First-principles data

When NbTaScLaO8 (C2) is calculated with DFT (LDA), the formation energy from the elements is -3.45 eV/atom. When a (0001)-oriented delta-Ni2Al3 surface (9.8 Å film) is calculated with DFT-PBE, the D(E) averaged from about 0.2 eV below to about 0.2 eV above EF is 0.253 states/eV per atom. We ran rVV10 on NiFeI4 (P2_1/m) and found that its net spin moment is 1.00 μ_B/atom. When Ba2CaPbTi4O12 (I4mm) is calculated with DFT-r2SCAN (remark: doubtful: it includes the strain energy of another functional's geometry), the energy of mixing ΔE_mix (reference states: BaPbTi2O6 and BaCaTi2O6, both in space group P4mm) is 2.591 meV per atom. When Al10GaInAs12 (Amm2) is calculated with DFT-r2SCAN (remark: doubtful), the me* is 0.33 m_e. We ran HSE03 on ordered Al0.125In0.125Ga0.75As (Pm) (remark: doubtful: it includes the strain energy of another functional's geometry) and found that its energy of mixing ΔE_mix (reference states: InGa3As4 and AlGa3As4, both in space group R3m) is -1.629 meV per atom. When Al6Sb5P (Cm) is calculated with DFT-PBE, the bulk elastic modulus is 54 GPa. We ran WC on a neutral H interstitial in W2MoSi6 (Fmmm) (27-atom cell) and found that its D(E) averaged from about 0.4 eV below to about 0.4 eV above EF is 0.152 states/eV per atom. We ran PET-OMAD-S (machine-learned potential) on SnPbSi2 (P3m1) and found that its elastic stiffness coefficient c44 is 22.61 GPa, its Γ-point frequency of the computational cell's topmost phonon branch is 319.8 cm-1 and its energy of mixing ΔE_mix (reference states: SnSi3 and SnPb3, both in space group P3m1) is 150.1 meV per atom. When a (110)-oriented cubic boron monoarsenide surface (F-43m) (16.9 Å film) is calculated with HSE06@PBE, the IP is 5.40 eV. When PtSnS2Se2 (P2/m) is calculated with HSE06@PBE, the computed Eg is 0.64 eV. We ran PET-OMAD-S (machine-learned potential) on a 2D sheet of 1T-platinum(IV) selenide (1 layer) (remark: doubtful: it includes the strain energy of another functional's geometry) and found that its formation energy from the elements is -0.37 eV/atom. We ran SCAN on Sr4MoWCr2O12 (I4/mmm) (remark: not the ground state; doubtful) and found that its cell volume per atom is 12.1 Å³ per atom. When Zr6C5N (P-31m) is calculated with DFT (LDA) (remark: doubtful: it includes the strain energy of another functional's geometry), the energy of mixing ΔE_mix (reference states: ZrN and ZrC, both in space group P63/mmc) is 16.17 meV per atom. We ran DFT-PBEsol on Cd2MgHgS2Te2 (Cm) and found that its energy of mixing ΔE_mix (reference states: CdHgSTe and CdMgSTe, both in space group P3m1) is -10.68 meV per atom. We ran rSCAN on a (100)-oriented monoclinic AlGaO3 surface (17.5 Å film) and found that its computed Eg is 3.90 eV. When AlGaO3 (alloy, R-3c) is measured, the band gap is 6.45 eV (film, XPS energy-loss onset). When a (100)-oriented BiCuAu surface (P4/nmm) (4.2 Å film) is calculated with DFT-PBEsol, the WF is 4.43 eV. We ran PET-OMat-S (machine-learned potential) on a (010)-oriented Ge4Si3C surface (Cm) (5.6 Å film) (remark: doubtful: the cells may differ in a second way, such as a distortion that only some of them made, so their differences needn't come from the stated change) and found that its E_surf is 0.79 J m-2. We ran DFT-r2SCAN on H_i^0 in MoWTiC2 (R3m) (35-atom cell, from the pure elements) and found that its formation enthalpy is -0.37 eV. When ordered CdSe0.5Te0.5 (R3m) is calculated with HSE06@PBE, the computed largest spacing between adjacent energy levels near the Fermi level is 0.909 eV and the computed HOMO-LUMO energy gap ΔEHL is 0.909 eV. We ran DFT (LDA) on Pb_B (site 3 of 5) in GaB5P3As3 (P3m1) (1 in 15) and found that its D(E) averaged from about 0.4 eV below to about 0.4 eV above EF is 0.110 states/eV per atom. We ran r²SCAN+D3(BJ) on InGaSeTe (R3m) and found that its cell parameter a is 4.035 Å and its unit cell dimension c is 25.33 Å. When ZrSi2N4 (Pm) is calculated with DFT-PBE, the cell volume per atom is 12.4 Å³ per atom. We ran r²SCAN+rVV10 on Sb substituting for W in a sheet of WTe2 (1 in 12) (remark: doubtful: it includes the strain energy of another functional's geometry) and found that its substitution energy E_sub is 2.83 eV. When V_In^0 in Cu3InO2 (R-3m) (24-atom cell, from the pure elements) is calculated with DFT-PBEsol, the formation enthalpy is 0.63 eV. When ordered Mg0.5Zn0.5SiO3 (R3) is calculated with DFT-HSE06, the computed largest spacing between adjacent energy levels near the Fermi level is 6.655 eV and the computed HOMO-LUMO energy gap ΔEHL is 6.655 eV. When a (100)-oriented ordered Ga0.5Al0.5N surface (Pmn2_1) (4.7 Å film) is calculated with DFT (LDA), the E_vac − E_CBM is 4.12 eV. We ran r²SCAN+D3(BJ) on a 2D sheet of InTe (indium(II) telluride) (R3m) (3 layers) (remark: doubtful) and found that its E_vac − E_CBM is 4.09 eV. When As_S (site 2 of 3) in alpha-aluminium sulphide (1 in 18) is calculated with DFT-PBE, the cell parameter a is 6.630 Å, the unit cell dimension c is 17.54 Å, the doped-site bond distance d_avg, averaged over the 3 nearest neighbours is 2.530 Å and the relative change in volume per atom is 1.499 %. When a (001)-oriented VTa2 surface (Fmmm) (13.3 Å film) is calculated with DFT-PBEsol, the E_surf is 2.49 J m-2. When ordered In0.75Ga0.25S (Pm) is calculated with r²SCAN+D3(BJ), the me* is 0.20 m_e. We ran DFT (LDA) on a neutral In-on-Zn antisite in ZnIn2S4 (Fd-3m) (28-atom cell, from the pure elements) and found that its formation enthalpy is 1.04 eV.